Calculated properties

At the LDA level, In3P2As (space group P3m1) (P3m1 order with 33% unlike pairs) shows a volume of 25.7 Å³/atom.

At the rigid-ion Morse (force field) level, Sr7CaTi8O24 (space group Pm-3m) (-1% biaxial strain in the (111) plane) shows a volume of 11.8 Å³/atom.

At the r2SCAN level, RuCoAl₂ (space group #225) shows a volume of 12.3 Å³/atom.

At the PET-OMat-S (machine-learned potential) level, rutile NiF₂ ((001) biaxial strain, ε = -1.2%) shows a volume of 11.3 Å³/atom. When unstrained NiF2 (P42/mnm) is measured, the volume is 11.12 Å³/atom (diffraction).

At the r2SCAN level, fcc Fe (remark: not the ground state; doubtful) shows a volume of 12.2 Å³/atom. In the lab, Fe (Fm-3m) shows a volume of 11.89 Å³/atom (diffraction).

At the PET-OMat-S (machine-learned potential) level, ordered Hf₀.₅Zr₀.₅NbO₄ (space group #10) ([001] axis strained uniaxially by +1.6%) shows a volume of 10.9 Å³/atom.

According to SevenNet-l3i5 (machine-learned potential), Ca₂SnTeO₆ (space group #12) has a volume of 13.7 Å³/atom.

At the PBE level, Pb₂YBiO₆ (space group #123) shows a volume of 16.0 Å³/atom.

According to PBEsol, AuH (space group P63mc) has a volume of 11.6 Å³/atom.

According to PET-OMat-S (machine-learned potential), WSiO4 (space group F-43m) has a volume of 23.2 Å³/atom.

According to PBEsol, ordered MgZr₀.₅Ti₀.₅O₃ (space group #87) has a volume of 11.3 Å³/atom.

According to r2SCAN, Li₅In₄ (space group #164) ([112̄0] axis strained uniaxially by +1.6%) has a volume of 19.3 Å³/atom.

According to MACE-MPA-0 (machine-learned potential), Ir₂CoNiSi₄ (space group #6) has a volume of 13.3 Å³/atom.

At the MACE-MPA-0 (machine-learned potential) level, GeZnO₂ (space group #166) shows a volume of 11.9 Å³/atom.

At the LDA level, Ba₂ScTaO₆ (space group #123) shows a volume of 13.5 Å³/atom.

According to PET-MAD-S 1.6 (machine-learned potential), CoNiSi4 (space group P4/mmm) has a volume of 12.6 Å³/atom.

At the PBE level, Fe₁₄CoNi (space group #65) ((001) biaxial strain, ε = -1%) shows a volume of 11.4 Å³/atom.

According to r2SCAN+D4, zinc-blende BeS has a volume of 14.3 Å³/atom.

At the PBEsol level, Ta3NbC4 (space group Fmmm) shows a volume of 11.0 Å³/atom.

At the PET-OMat-S (machine-learned potential) level, Sr₂CdFeO₄ (space group #139) ((100) biaxial strain, ε = -1.6%) shows a volume of 14.6 Å³/atom.

At the PBE level, BaCaZr2O6 (space group P4/mmm) shows a volume of 14.7 Å³/atom.

According to rSCAN, K₂SnF₆ (space group #164) has a volume of 15.0 Å³/atom.

According to r2SCAN, Ba2LaNbO6 (space group P4/mmm) (at 7.5 GPa) has a volume of 15.8 Å³/atom. When Ba2LaNbO6 (C2/m) at ambient pressure is measured, the volume is 16.10 Å³/atom (diffraction).

According to SevenNet-l3i5 (machine-learned potential), ordered PbHf₀.₅Ti₀.₅O₃ (space group #25) ((001) biaxial strain, ε = -2%) has a volume of 14.1 Å³/atom.

According to PBE+D3(BJ), Sb4S3Se3 (space group Pm) (-0.5% uniaxial strain along [010]) has a volume of 24.9 Å³/atom.

According to MACE-MPA-0 (machine-learned potential), Cu (space group #225) has a volume of 12.1 Å³/atom. Measurements on it find a volume of 11.81 Å³/atom (diffraction).

According to PBE, A15 Mo₃Al has a volume of 15.3 Å³/atom.

At the PET-OMAD-S (machine-learned potential) level, Hf3SnO8 (space group Amm2) shows a volume of 11.1 Å³/atom.

At the PBEsol level, GeBiGaS4 (space group I-4m2) (at 0.5 GPa) shows a volume of 21.6 Å³/atom.

According to PBEsol, PdNi₃Ge₄ (space group #6) ([001] axis strained uniaxially by -2.25%) has a volume of 13.7 Å³/atom.

According to PBE, MgS₂ (space group #166) (input structure in space group R3̄m) has a volume of 20.9 Å³/atom.

At the PBEsol level, TaSi₅C₆ (space group #156) ((112̄0) biaxial strain, ε = -0.8%) shows a volume of 10.8 Å³/atom.